LDA gives monoclinic MnPS3 in #12 (remark: doubtful: it includes the strain energy of another functional's geometry) an enthalpy of formation of -0.36 eV/atom.
When CoFe (Pm-3m) is measured, the ordered moment is 2.9 μB (for Fe, ordered alloy, neutron diffraction and magnetometer). PBEsol predicts that B2 CoFe has a DOS near E_F (about ±0.2 eV) of 0.752 states/eV per atom, a spin polarization near the Fermi level of -64.63 % and a highest spin magnetic moment among all atomic sites of 2.684 μB.
Measurements on unstrained NaHF2 (R-3m) find a volume of 11.98 Å³/atom (diffraction). PBEsol predicts that rhombohedral NaHF2 in #166 (-2.4% uniaxial strain along [0001]) has a mean atomic volume of 12.1 Å³ per atom.
LDA gives cubic Ba2ZnSO6 in #225 a mean atomic volume of 11.5 Å³ per atom.
PBE predicts that cubic ordered PbTi0.5Zr0.5O3 in #225 (remark: doubtful) has an average electron effective mass of 0.77 m₀.
r2SCAN gives tetragonal ordered InAs0.5Sb0.5 in #115 a G_VRH of 24.87 GPa, a Hill Young's modulus E_H of 63.93 GPa, an elastic modulus C11 of 88.17 GPa, an elastic modulus C12 of 22.38 GPa, an elastic modulus C13 of 38.49 GPa and an elastic modulus C33 of 71.81 GPa.
PBEsol gives AlBP2 in P-4m2 an enthalpy of formation of -0.25 eV/atom.
MACE-MPA-0 (machine-learned potential) predicts that 6H-SiC (started as P63mc (form 2)) has a total-energy difference E − E_R3m of 0.19 meV atom⁻¹.